Computed values

As measured, SrFeO3 (Pm-3m) has a saturation moment per atom of 0.7 μB (in a saturating field, 4 K, pulsed-field magnetization along [111]). PW91 gives cubic perovskite SrFeO3 a net spin moment of 0.69 Bohr magnetons per atom.
SevenNet-l3i5 (machine-learned potential) predicts that RbCuSe [F-43m] has a formation energy from the elements of -0.05 eV atom⁻¹.